SevenNet-l3i5 (machine-learned potential) run on monazite-type CaSO4, neutral O self-interstitial, 24-atom cell, from the pure elements finished: defect formation energy = 2.5 eV
SCAN+rVV10 run on BaSiTe3 [P-1] (remark: doubtful) finished: hole mass (harmonic mean over directions) = 1.035 m_e
DFT-r2SCAN run on Na2NiSnO4 [P2/m], neutral Na-on-Ni antisite, 32-atom cell finished: calculated widest gap near the Fermi level = 1.754 eV, calculated gap between filled and empty levels = 0.090 eV
DFT-r2SCAN run on L12 TaRh3 [Pm-3m] finished: lattice constant a = 3.869 Å, density = 14.04 g/cm³, mean distance to the nearest neighbour = 2.736 Å, mean distance from Ta to its 12 nearest neighbours = 2.736 Å; vs experiment: a = 3.86 Å
rVV10 run on ReO2F3 [P21/c], Cl substituting for O (site 2 of 2), 1 in 16 finished: substitution energy = 1.6 eV
DFT-PBEsol run on lithium aluminum selenide LiAlSe2 [I-42d], (110) slab, 8.3 Å film finished: electron affinity = 3.3 eV
r2SCAN-L run on Ni3CuAl3 [R3m] finished: calculated band gap = 0.0 eV
DFT (LDA) run on MgHfBi intermetallic [P4/nmm], (100) slab, 6.5 Å film finished: density of states within about 0.2 eV of the Fermi level = 0.749 states/eV per atom